hexagonal iron telluride in P6_3/mmc, started as Pnma by GGA-PBEsol => ρ_calc 8.813 g/cm3, mean nearest-neighbour distance 2.557 Å, length of lattice vector a 4.005 Å, c lattice constant 4.978 Å, d_min(Fe–any atom) 2.489 Å [lab value: a = 3.81, c = 5.66 Å (NiAs type (B8)); FeTe (P4/nmm): density = 6.8 g/cm³]
MgTe in P63/mmc by LDA => ρ_calc 4.135 g/cm3, mean nearest-neighbour distance 2.781 Å, length of lattice vector a 4.817 Å, c lattice constant 6.072 Å, mean distance between the magnesium site and the 3 closest atoms 2.781 Å [lab value: MgTe (hexagonal, P63mc): density = 3.86 g/cm³]
β-mercury sulfide by r²SCAN => ρ_calc 7.333 g/cm3, mean nearest-neighbour distance 2.577 Å, length of lattice vector a 5.951 Å, mean distance between the mercury site and the 4 closest atoms 2.577 Å [lab value: density = 7.73 g/cm³ (β (black), powder), a = 5.851 Å (β, single crystal)]
delafossite CuInO2 in R-3m by GGA-PBE => ρ_calc 6.117 g/cm3, mean nearest-neighbour distance 1.942 Å, length of lattice vector a 3.360 Å, c lattice constant 17.52 Å, mean distance between the indium site and the 6 closest atoms 2.215 Å [lab value: a = 3.29, c = 17.39 Å (3-layer polytype, powder)]
cubic hafnium oxide by r²SCAN => ρ_calc 10.96 g/cm3, mean nearest-neighbour distance 2.180 Å, length of lattice vector a 5.034 Å, mean distance between the hafnium site and the 8 closest atoms 2.180 Å [lab value: density = 10.43 g/cm³ (cubic), a = 5.08 Å (cubic fluorite)]
cuprous chromite in C2/m by GGA-PBEsol => ρ_calc 5.850 g/cm3, mean nearest-neighbour distance 1.872 Å, length of lattice vector a 4.922 Å, lattice parameter b 2.956 Å, c lattice constant 5.961 Å, interaxial angle β in the conventional cell 105.0 °
YGaAl2N4 in C2/m by GGA-PBEsol => ρ_calc 5.489 g/cm3, mean nearest-neighbour distance 2.054 Å, length of lattice vector a 10.18 Å, lattice parameter b 3.062 Å, c lattice constant 5.294 Å, interaxial angle β in the conventional cell 99.86 °
O5Pb2W in Pnma by GGA-PBE => ρ_calc 9.405 g/cm3, mean nearest-neighbour distance 2.058 Å, length of lattice vector a 7.442 Å, lattice parameter b 5.584 Å, c lattice constant 11.53 Å, mean distance between the lead site and the 10 closest atoms 2.883 Å
hcp iridium by GGA-PBEsol => ρ_calc 22.62 g/cm3, mean nearest-neighbour distance 2.705 Å, length of lattice vector a 2.720 Å, c lattice constant 4.404 Å, mean distance between the iridium site and the 12 closest atoms 2.712 Å [lab value: Ir (fcc, Fm-3m): density = 22.4 g/cm³ (293 K)]
ordered Ga0.875Al0.125Sb in P-4m2 by GGA-PBEsol => ρ_calc 5.402 g/cm3, mean nearest-neighbour distance 2.648 Å, length of lattice vector a 4.329 Å, c lattice constant 24.42 Å, mean distance between the antimony site and the 4 closest atoms 2.649 Å
Mn6ScSn6 in P6/mmm, spins alternating (10-11) planes by GGA-PBEsol => ρ_calc 8.248 g/cm3, mean nearest-neighbour distance 2.712 Å
Ag2LiPS4 in I-42m by GGA-PBEsol => ρ_calc 3.847 g/cm3, mean nearest-neighbour distance 2.227 Å, length of lattice vector a 5.596 Å, c lattice constant 10.53 Å, mean distance between the lithium site and the 8 closest atoms 3.183 Å
HfN3TaW in Imm2 by GGA-PBEsol => ρ_calc 15.20 g/cm3, mean nearest-neighbour distance 2.155 Å, length of lattice vector a 3.066 Å, lattice parameter b 4.379 Å, c lattice constant 9.527 Å, mean distance between the tungsten site and the 6 closest atoms 2.224 Å
O5Sr3Ti in I4/mcm by GGA-PBEsol => ρ_calc 4.843 g/cm3, mean nearest-neighbour distance 2.139 Å, length of lattice vector a 6.852 Å, c lattice constant 11.41 Å, average distance from the Sr site to its first coordination shell 2.729 Å
cubic silver oxide, -1.5% biaxial strain in the (001) plane by GGA-PBEsol => ρ_calc 7.404 g/cm3, mean nearest-neighbour distance 2.037 Å, minimum first-shell distance around O 2.037 Å, longest O bond length in the first coordination shell 2.037 Å, ε_⊥ (normal to the (001) plane) 2.941 % [lab value: unstrained Ag2O (cubic, Pn-3m): density = 7.14 g/cm³ (289.65 K)]
CrKSe2 in R-3m by GGA-PBE => ρ_calc 4.341 g/cm3, mean nearest-neighbour distance 2.756 Å, length of lattice vector a 3.856 Å, c lattice constant 22.20 Å, mean distance between the potassium site and the 6 closest atoms 3.259 Å [lab value: a = 3.801, c = 22.056 Å (single crystal, 100 K, single-crystal X-ray diffraction)]